Computed values

| compound | space group | system | theory | computed direct band gap [eV] | experiment |
|---|---|---|---|---|---|
| HfSiC2 | P3m1 | +0.75% shear strain between [1-100] and [0001] | HSE06@PBE | 1.997 | - |
| trigonal InSc2N3 | P-3m1 | +2% [0001] uniaxial strain | GW (G0W0 from PBE) | 3.093 | - |
| monoclinic Al8As7Sb | Pm | - | HSEsol | 1.928 | - |
| cubic ZnMg3O4 | Pm-3m | -1.6% (001) biaxial strain | HSE06@PBE | 4.991 | - |
| rhombohedral Ti3Zr2Ba2O12 | R-3 | - | vdW-DF-cx | 3.022 | - |
| monoclinic P2Se3 | P2_1/c | +2.4% uniaxial deformation along [100], cell otherwise fixed | PBE+D3(BJ) | 0.943 | - |
| cubic perovskite ZrBaO3 | - | - | GW (G0W0 from PBE) | 4.840 | smallest direct gap = 4.89 eV (cubic perovskite, UV-visible transmittance) |
| rhombohedral Sc2O3 | R-3c | -2% [1-100] uniaxial strain | DFT (r2SCAN) | 4.856 | unstrained Sc2O3 (Ia-3): band gap = 6.0 eV (approximate) |
| tetragonal perovskite TiBaO3 | - | - | HSEsol | 3.643 | smallest direct gap = 3.05 eV (tetragonal, single crystal, 298 K, from k^2 extrapolation, optical absorption edge) |
| half-Heusler RuVSb | - | - | DFT-PBE | 1.042 | - |
| chalcopyrite GaAgS2 | - | - | DFT (r2SCAN) | 1.568 | band gap = 2.7 eV (300 K, thermal gap) |
| monoclinic ZnCd3S4 | Pm | - | HSE06@PBE | 2.191 | - |
| Al4PAsSb2 | I-4 | - | PBE0 | 2.493 | - |
| KBiHf2O6 | P4/mmm | - | HSE06@PBE | 4.311 | - |
| BiSbSe3 | - | sheet | hybrid DFT (HSE06) | 1.497 | - |
| SnSiO4 | Cmmm | +2% biaxial strain in the (001) plane | PBEsol+D3(BJ) | 1.799 | - |
| monoclinic PtZrSe4 | P2/m | - | r²SCAN+rVV10 | 0.663 | - |
| AsI3 | R-3 | - | r²SCAN+D4 | 2.434 | - |
| tetragonal LiH2N | P4_2/ncm | - | PBE+D3(BJ) | 3.522 | - |
| brownmillerite In2Sr2O5 | - | - | DFT (r2SCAN) | 1.450 | - |
| vacancy-ordered double perovskite Rb2SnBr6 | Fm-3m | +0.5% biaxial strain in the (110) plane | HSE06@PBE | 2.322 | - |
| hexagonal Ge2Sb2Te5 | P-3m1 | - | r²SCAN+rVV10 | 0.202 | optical gap = 0.5 eV (hexagonal) |
| AlN | Fm-3m | - | DFT-PBE | 5.672 | AlN (F-43m): smallest direct gap = 5.93 eV (film, spectroscopic ellipsometry) |
| rhombohedral Sn2ZnMgO6 | R3 | -1.2% (0001) biaxial strain | HSE06@PBE | 3.992 | - |